We ran AM05 on orthorhombic Ti2PbBaO6 in Amm2 (at 10 GPa) and found that its theoretical minimum direct band gap is 2.047 eV.
When ZnGa2S4 in P-3m1 is calculated with vdW-DF3-opt1, the theoretical minimum direct band gap is 0.574 eV.
When rhombohedral CuK4RbAs2 in R-3m is calculated with AK13, the theoretical minimum direct band gap is 2.964 eV.
We ran DD-r2SCANH on rhombohedral C4Cl3CoO4Ge in R3 (constrained to the C4Cl3CoO4Si lattice) and found that its theoretical minimum direct band gap is 6.699 eV.
When orthorhombic Sn2PbBaO6 in Pmm2 is calculated with DFT (PBEsol), the theoretical minimum direct band gap is 1.722 eV.
We ran HSE06 hybrid DFT on tetragonal MoSc2O6 in I-42m and found that its theoretical minimum direct band gap is 4.776 eV.
We ran HSE06 hybrid DFT on monoclinic AgLi2AsSeS3 in Cm (+2.4% biaxial strain parallel to (100), zero out-of-plane strain) and found that its theoretical minimum direct band gap is 2.759 eV, its strain energy is 5.860 meV per atom and its mean in-plane stress (negative in compression) is 1.805 GPa.
We ran GW (G₀W₀@PBEsol) on TiSi2O6 in C2 and found that its theoretical minimum direct band gap is 7.369 eV.
We ran HSE06 hybrid DFT on orthorhombic barium disilicide in Pnma ((010) plane strained biaxially by +0.75%) and found that its theoretical minimum direct band gap is 1.518 eV. Experimentally, BaSi2 (Pnma) has a smallest direct gap of 1.39 eV (film, 500 nm, 295 K, direct absorption edge from photocurrent spectrum).
We ran HSEsol on monoclinic sodium pyrosilicate (Na6Si2O7) in P2/c (constrained to the Ag6Si2O7 lattice) and found that its theoretical minimum direct band gap is 4.809 eV.
We ran HSE06@PBE on tetragonal platinum monosulfide (PtS) in P4_2/mmc ((001) plane strained biaxially by +0.75%) and found that its theoretical minimum direct band gap is 1.589 eV. When PtS (tetragonal, B17, P42/mmc) is measured, the band gap is 0.64 eV (polycrystal, thermal gap, p-type).
We ran GW (G₀W₀@HSE06) on Na4AlGa3O8 in P1 and found that its theoretical minimum direct band gap is 6.299 eV.
When triclinic C8H12N4 in P-1 (at 1 GPa) is calculated with r2SCAN+D3(BJ), the theoretical minimum direct band gap is 3.423 eV.
When Ga2B2P3Sb in R3m (on the lattice of Al2B2P3Sb) is calculated with HSE06 hybrid DFT, the theoretical minimum direct band gap is 1.322 eV.
When scheelite-type yttrium orthovanadate is calculated with r2SCANh, the theoretical minimum direct band gap is 4.152 eV. When YVO4 (I41/amd) is measured, the band gap is 3.8 eV.
We ran HSE06 hybrid DFT on rhombohedral Zn6MgS6Se in R3m ((0001) plane strained biaxially by -2%) and found that its theoretical minimum direct band gap is 2.772 eV.
We ran vdW-DF3-opt1 on C12H6Te6 in C2/c and found that its theoretical minimum direct band gap is 0.980 eV.
We ran r2SCAN+D3(BJ) on C14H14B2N2O12Pt in P-1 and found that its theoretical minimum direct band gap is 1.913 eV.
When rhombohedral LaMg2SbO6 in R3 is calculated with HSE06 hybrid DFT, the theoretical minimum direct band gap is 5.236 eV.
When monoclinic C8H7NO2 in P2_1 (at 1 GPa) is calculated with GW (G₀W₀@r2SCAN), the theoretical minimum direct band gap is 4.596 eV.
We ran HSE06 hybrid DFT on rhombohedral Zn2Mg2S3Te in R3m and found that its theoretical minimum direct band gap is 1.209 eV.
We ran HSE06 hybrid DFT on monoclinic TiCaP2O8 in C2/m and found that its theoretical minimum direct band gap is 4.066 eV.
When orthorhombic Zn2PbO3 in Immm (at 10 GPa) is calculated with DD-RSH-CAM+SOC, the theoretical minimum direct band gap is 2.992 eV.
When Sc3GaAl4N8 in Cm (-1% biaxial strain in the (010) plane) is calculated with HSE06 hybrid DFT, the theoretical minimum direct band gap is 4.514 eV, the strain energy is 2.259 meV per atom and the mean in-plane stress (negative in compression) is -2.923 GPa.
We ran DFT (PBEsol) on Al7PSb6 in I-4m2 (+1% uniaxial strain along [100]) and found that its theoretical minimum direct band gap is 0.717 eV.
We ran HISS on monoclinic C20H8Cl4N2 in P2_1/c (at 4 GPa) and found that its theoretical minimum direct band gap is 0.823 eV.
We ran HSE06 hybrid DFT on tetragonal BiBeNa in P4/nmm and found that its theoretical minimum direct band gap is 0.825 eV and its harmonic mean of the directional hole effective masses is 0.139 m_0.
We ran r2SCAN meta-GGA on trigonal ZnLiNaS2 in P3m1 ((0001) plane strained biaxially by +0.75%) and found that its theoretical minimum direct band gap is 2.414 eV. In the lab, unstrained ZnLiNaS2 (alloy, P-3m1) shows a band gap of 3.41 eV (UV-Vis transmission).
When tetragonal Sn2CaSrO6 in P4/mmm is calculated with r2SCAN+SOC, the theoretical minimum direct band gap is 2.436 eV.
We ran N12 on SrInAlS4 in P4/nbm (on the lattice of SrGaAlS4) and found that its theoretical minimum direct band gap is 3.104 eV.
When cubic BiIrSe in P2_13 (+1.6% [111] uniaxial strain, lateral dimensions fixed) is calculated with HSE06 hybrid DFT, the theoretical minimum direct band gap is 1.608 eV, the strain energy is 3.562 meV per atom and the uniaxial stress (tension positive) is 3.525 GPa.
When thiourea (CH4N2S) in Pnma (+2.4% uniaxial strain along [001], other dimensions held) is calculated with r2SCAN+D3(BJ), the theoretical minimum direct band gap is 3.756 eV.